MnFe2Ga3 (P4/mmm)
functional: DFT-r2SCAN
bulk modulus: 123 GPa

SnAuNa (Pnma, No. 62)
functional: DFT-r2SCAN
bulk modulus: 51 GPa

Mn2Sb3O6Br (P2/c, No. 13)
functional: r²SCAN+U+rVV10
bulk modulus: 33 GPa

Sc3Ni2Si3 (Cmcm)
functional: DFT-r2SCAN
bulk modulus: 130 GPa

NbInO4 (P2/c, No. 13)
functional: DFT-r2SCAN
bulk modulus: 182 GPa
experimental value: bulk modulus 179 GPa (powder, synchrotron X-ray diffraction under pressure)

PrTlTe2 (R-3m, No. 166)
functional: r²SCAN+rVV10
bulk modulus: 34 GPa

Th5GeSe4 (I4/m, No. 87)
functional: DFT-r2SCAN
bulk modulus: 102 GPa

Lu3S4 (I4/mmm, No. 139)
functional: DFT-r2SCAN
bulk modulus: 87 GPa

Zn4Se3S (I-42m)
functional: r²SCAN+rVV10
bulk modulus: 71 GPa

Zn2CaSr (Pmc2_1, No. 26)
functional: DFT-r2SCAN
bulk modulus: 30 GPa

Ga2GeSe (I-42d)
functional: DFT-r2SCAN
bulk modulus: 60 GPa

Zr3Cu4Ge6 (I4/mmm)
functional: DFT-r2SCAN
bulk modulus: 129 GPa

VLa3O6 (Cmc2_1, No. 36)
functional: r²SCAN+U
bulk modulus: 120 GPa

GaV3N (Cmcm, No. 63), treated as non-magnetic
functional: DFT-r2SCAN
bulk modulus: 203 GPa

NiMn5 (Amm2, No. 38)
functional: DFT-r2SCAN
bulk modulus: 95 GPa

Bi2RhLa (P4/nmm, No. 129)
functional: r²SCAN+rVV10
bulk modulus: 70 GPa

AlLu3O6 (Cmc2_1, No. 36)
functional: DFT-r2SCAN
bulk modulus: 166 GPa

Zn2Au4Dy3 (Amm2, No. 38)
functional: r²SCAN+rVV10
bulk modulus: 106 GPa

half-Heusler BiNiY
functional: r²SCAN+rVV10
bulk modulus: 91 GPa

1T-PtTe2
functional: r²SCAN+D4
bulk modulus: 54 GPa

NiGeO3 (R-3, No. 148)
functional: DFT-r2SCAN
bulk modulus: 218 GPa

Zr2CN (R-3m, No. 166)
functional: DFT-r2SCAN
bulk modulus: 244 GPa

Ir8MnNi7La16O48 (P-1, No. 2)
functional: r²SCAN+U
bulk modulus: 165 GPa

Sn3Ge (P-4m2, No. 115)
functional: r²SCAN+rVV10
bulk modulus: 50 GPa

GaGd (Cmcm, No. 63)
functional: DFT-r2SCAN
bulk modulus: 67 GPa

LaO3 (Cmcm, No. 63)
functional: r²SCAN+rVV10
bulk modulus: 105 GPa

Ga2Pd9Ta (P4/mmm, No. 123)
functional: DFT-r2SCAN
bulk modulus: 185 GPa

Tm5IrSb2 (Pbam)
functional: r²SCAN+rVV10
bulk modulus: 72 GPa

TaCuF6 (R-3, No. 148)
functional: r²SCAN+rVV10
bulk modulus: 27 GPa

Co16GeSi15 (Fm-3m, No. 225)
functional: DFT-r2SCAN
bulk modulus: 219 GPa

Ag3Sc5 (P4/mmm, No. 123)
functional: DFT-r2SCAN
bulk modulus: 76 GPa

cubic Y2O3
functional: r²SCAN+U
bulk modulus: 149 GPa
experimental value: bulk modulus 145 GPa